Formula & Space group & System & lab value & Functional & Remark & Result \\
\hline
Cd₃Mg₃S₅Te & P3m1 & - & - & HSE & doubtful: it includes the strain energy of another functional's geometry & ΔHf -1.1 eV/atom \\
NiRuZn₂ & P4/mmm & - & - & HSE & - & density of states within about 0.2 eV of the Fermi energy 0.677 states/eV per atom; average Fermi velocity 4.269 10⁵ m/s; elastic stiffness constant C11 168.9 GPa; elastic stiffness constant C12 191.0 GPa; elastic stiffness constant C13 153.3 GPa; elastic stiffness constant C33 218.8 GPa \\
Al₂As₂GaSb & Imm2 & (010) in-plane biaxial strain of +2.4% & - & LDA & - & strain-induced change in total energy 11.54 meV atom⁻¹; mean in-plane stress (negative in compression) 3.242 GPa \\
Sc3TiIn4 & I4/mmm & on the lattice of LuSc3In4 & - & HSE & - & computed energy band gap 0.0 eV \\
Ge3Si11 & I-4m2 & - & - & PET-OMat-S (machine-learned potential) & - & lowest optical-branch frequency at the BZ center (negative for an imaginary mode) 70.60 cm^-1; lattice thermal conductivity (κxx + κyy + κzz)/3 at 300 K 46.81 W/(m·K); phonon thermal conductivity perpendicular to the c-axis at 300 K 58.21 W/(m·K); direction-averaged lattice contribution to the thermal conductivity at 300 K with every element isotopically pure 51.87 W/(m·K) \\
Al₆As₅P & C222 & (001) biaxial strain, ε∥ = +1.5%, ε⊥ = 0 & - & GGA-PBEsol & - & strain-induced change in total energy 4.981 meV atom⁻¹; mean in-plane stress (negative in compression) 2.356 GPa \\
C-type yttrium oxide & - & - & band gap 5.6 eV (cubic) & HSE & - & computed smallest direct gap 5.716 eV \\
O₄PbZr & I-4m2 & - & - & r²SCAN & - & ΔHf -2.3 eV/atom \\
Sn3SiO8 & Immm & - & - & GGA-PBEsol & - & S-wave velocity of the polycrystalline material 3.764 km/s; θD from elastic constants 562.5 K \\
Ir₂MgSn₂ & P-3m1 & (11-20) biaxial strain, ε∥ = +1.5%, ε⊥ = 0 & - & PET-OMat-S (machine-learned potential) & without LO-TO splitting & highest phonon wavenumber at q = 0 (without LO–TO splitting) 273 cm^-1 \\
ordered Mg₀.₂₅Cd₀.₂₅Hg₀.₅Se & P3m1 & - & - & HSE & - & computed energy band gap 0.8 eV \\
BGaInP₃ & Imm2 & - & - & r²SCAN & - & volume 19 Å³ per atom \\
AsC₂InMo₄ & P-6m2 & - & - & GGA-PBEsol & - & bulk modulus K 204 GPa \\
ordered PbHgSe₁.₅Te₀.₅ & R3m & - & - & r²SCAN & - & volume 36 Å³ per atom \\
ordered CoPSe₀.₂₅S₀.₇₅ & R3 & - & - & optPBE-vdW & - & computed energy band gap 1.0 eV \\
ditantalum silicide & I4/mcm & uniaxial [100] strain of +2.4%, laterally clamped & - & GGA-PBEsol & - & density of states within about 0.2 eV of the Fermi energy 0.564 states/eV per atom; strain-induced change in total energy 9.424 meV atom⁻¹; longitudinal stress in uniaxial tension (+) or compression (−) 7.893 GPa \\
LaMg₃ & P6₃/mmc & - & LaMg3 (Fm-3m): volume 26.29 Å³/atom (diffraction) & optB88-vdW & - & volume 27 Å³ per atom \\
CaSb2HfO6 & R3 & - & - & r²SCAN & doubtful & bulk modulus K 67 GPa \\
Sr2V2O7 & C2/m & - & Sr2V2O7 (P41): volume 14.50 Å³/atom (diffraction) & PET-MAD-S 1.6 (machine-learned potential) & - & volume 16 Å³ per atom \\
CaZrCu2 & P4/mmm & - & - & HSEsol & - & density of states within about 0.2 eV of the Fermi energy 0.822 states/eV per atom \\
B2 AlMo & - & - & - & TM & - & density of states within about 0.2 eV of the Fermi energy 1.381 states/eV per atom; average Fermi velocity 4.344 10⁵ m/s \\
CsI₆LaLi₂ & R3 & - & - & r²SCAN & - & static relative permittivity 13 \\
Ca₂Sb₂Sr & P-3m1 & - & - & r²SCAN & - & volume 37 Å³ per atom \\
NiPdSn₄ & P4/mmm & - & - & r2SCAN+SOC & - & volume 21 Å³ per atom \\
tetragonal yttrium dicarbide & I4/mmm & - & - & N12 & - & lowest optical-branch frequency at the BZ center (negative for an imaginary mode) 333.8 cm^-1 \\
AgCu₄Ta & F-43m & - & - & r2SCAN+SOC & - & ΔHf 0.1 eV/atom \\
BiMg₂Na₂Sb & P4mm & - & - & r²SCAN & - & cell parameter a 4.674 Å; c-axis lattice parameter 7.706 Å; ρ_calc 4.196 g/cm³; nearest-neighbor distance averaged over all atoms 3.009 Å \\
Cs2SiCl4Br2 & I4/mmm & - & - & MS-PBEl & doubtful & hole effective mass (harmonic mean over directions) 2.612 m_e \\
In₂Ir & I4/mcm & - & - & r²SCAN & - & elastic stiffness constant C33 172.9 GPa; elastic stiffness constant C44 48.10 GPa; ν (Hill average) 0.311; vL (polycrystal) 3.732 km/s; S-wave velocity of the polycrystalline material 1.953 km/s; θD from elastic constants 239.3 K \\
Co₃V₂ & I4/mmm & - & - & SevenNet-l3i5 (machine-learned potential) & without LO-TO splitting & highest phonon wavenumber at q = 0 (without LO–TO splitting) 301 cm^-1 \\
CdIr₂Nb & P4/mmm & - & - & BEEF-vdW & without LO-TO splitting & highest phonon wavenumber at q = 0 (without LO–TO splitting) 216 cm^-1 \\
AlBiBrS₄Sb & Cm & - & - & r2SCAN+D3(BJ) & - & minimum distance from Al to its nearest neighbors 2.374 Å; longest Al–neighbour distance in the first coordination sphere 2.511 Å \\